Calculations on Cd1 Mg1 O4 Zn2 [Amm2] with r²SCAN yield a calculated smallest direct gap of 1.167 eV.
With HSE06@PBE, we obtain for the (100) surface of BiSbSe3 [Pnma] (11.6 Å film) a calculated smallest direct gap of 1.494 eV.
Calculations on a (111)-oriented vacancy-ordered double perovskite cesium titanium(IV) chloride surface (17.6 Å thick film) with GGA-PBEsol yield a calculated smallest direct gap of 2.297 eV.
With HSE06@PBE, we obtain for the (100) surface plane of hafnium orthosilicate (HfSiO4) [Pmn21] (8.9 Å thick film) a calculated smallest direct gap of 4.909 eV.
Calculations on a (11-20)-oriented wurtzite beryllium selenide surface [P63mc] (14.6 Å thick film) with HSE03 yield a calculated smallest direct gap of 3.797 eV. Measurements on bulk BeSe (zincblende, F-43m) find a smallest direct gap of 5.5 eV (direct gap at zone centre).
Calculations on O8 Si3 Zr1 [Cmmm] with GGA-PBE yield a calculated smallest direct gap of 2.965 eV.
With HSE06@PBE, we obtain for a (11-20) slab of Cd1 S4 Zn3 (thickness ≈ 8 Å, indices referred to the ordered cell) a calculated smallest direct gap of 3.306 eV.
With GGA-PBEsol, we obtain for a (11-20)-oriented Cd1 Hg4 S5 surface [R3m] (4.1 Å thick film) a calculated smallest direct gap of 1.329 eV.
With HSE06+D3(BJ), we obtain for a (11-20)-oriented Al1 In1 S3 surface [R3c] (12.7 Å thick film) a calculated smallest direct gap of 2.451 eV.
With HSE06@PBE, we obtain for As1 Ga2 P1 [Pmn21] a calculated smallest direct gap of 1.509 eV. When GaP0.5As0.5 (alloy, F-43m) is measured, the smallest direct gap is 2.04 eV (polycrystal, 1e+17 carriers per cm³, 300 K, electroreflectance).
With HSE06@PBE, we obtain for In2 S1 Se1 [P-3m1] a calculated smallest direct gap of 1.237 eV.
With DFT-LDA, we obtain for a free-standing 2D crystal of cadmium(II) chloride (CdCl2) [R-3m] (1 ML) a calculated smallest direct gap of 4.178 eV. When bulk CdCl2 (R-3m) is measured, the band gap is 6.4 eV (single crystal, near-normal-incidence reflectance).
Calculations on a (100)-oriented Hg1 Mg1 Te3 Zn1 surface [Imm2] (4.5 Å thick film) with GGA-PBEsol yield a calculated smallest direct gap of 1.720 eV.
With HSEsol, we obtain for zirconium titanate (ZrTiO4) [P21/m] a calculated smallest direct gap of 5.139 eV. As measured, ZrTiO4 (alloy, Pbcn) has a band gap of 3.65 eV (diffuse reflectance at room temperature).
With HSE06@PBE, we obtain for Br1 I1 Pb1 [P3m1] a calculated smallest direct gap of 3.098 eV.
With GGA-PBE, we obtain for a (11-20)-oriented wurtzite silver(I) bromide surface [P63mc] (13.1 Å thick film) a calculated smallest direct gap of 1.557 eV. As measured, bulk AgBr (phase not stated) has a smallest direct gap of 4.44 eV (4.2 K, exciton peak plus binding energy, optical absorption).
With GGA-PBEsol, we obtain for the (100) surface plane of hafnium titanate (HfTiO4) [Pmn21] (3.9 Å thick film) a calculated smallest direct gap of 4.362 eV.
With GGA-PBEsol, we obtain for Ga2Al3As5 [R3m] a calculated smallest direct gap of 0.919 eV.
With GGA-PBEsol, we obtain for the (010) surface plane of sinoite (disilicon dinitride oxide) (5.5 Å thick film) a calculated smallest direct gap of 2.993 eV.
With RPBE, we obtain for orthorhombic tridymite (silicon dioxide) [C2221] a calculated smallest direct gap of 5.756 eV. Measurements on SiO2 (P42/mnm) find an optical gap of 8.75 eV (single crystal, 290 K, optical absorption threshold).
With MS2, we obtain for the (110) surface plane of galena (lead sulphide) [Fm-3m] (12.5 Å thick film) a calculated smallest direct gap of 1.135 eV. As measured, bulk PbS (rocksalt, Fm-3m) has a smallest direct gap of 0.41 eV (300 K).
Calculations on a (010)-oriented In3 P1 Sb2 surface [Imm2] (13.4 Å thick film) with GGA-PBEsol yield a calculated smallest direct gap of 0.363 eV.
With HSE06@PBE, we obtain for the (111) surface plane of vacancy-ordered double perovskite cesium hexachlorostannate(IV) (17.9 Å thick film) a calculated smallest direct gap of 4.138 eV. Experimentally, bulk Cs2SnCl6 (Fm-3m) has an optical gap of 4.89 eV (powder, diffuse reflectance).
With HSE, we obtain for Hg1 Se1 Te1 Zn1 [P3m1] a calculated smallest direct gap of 0.666 eV.